Calculated properties

| formula | symmetry | system | method | result | expt. |
|---|---|---|---|---|---|
| O'3-sodium nickel oxide | - | - | r²SCAN | volume 9.8 Å³ per atom | volume = 9.98 Å³/atom (diffraction) |
| Zr3In intermetallic | Pm-3m | species: O2 | r2SCAN+rVV10 | energy given off on taking up O2 11.58 eV per molecule; mass that the first step takes up as O2 2.7 % | - |
| hafnium nickel antimonide (Hf3Ni3Sb4) | I-43d | - | r²SCAN | largest coupling of a longitudinal thickness vibration 2.5 %; largest longitudinal piezoelectric strain coefficient 11.3 pC/N; largest longitudinal piezoelectric stress coefficient 1.48 C/m²; largest transverse coefficient e31,f of a clamped film 1.54 C/m²; largest longitudinal piezoelectric voltage coefficient 27.3 mV m/N; largest harvesting figure e31,f²/ε 5.9 GPa | - |
| Fe8Zn | I4/mmm | - | phonons alone in PBEsol, with the spins held in order, at 300 K | phonon-limited mean free path of electrons at 300 K 6.94 nm; phonon-limited resistivity at 300 K 19.24 μΩ cm | - |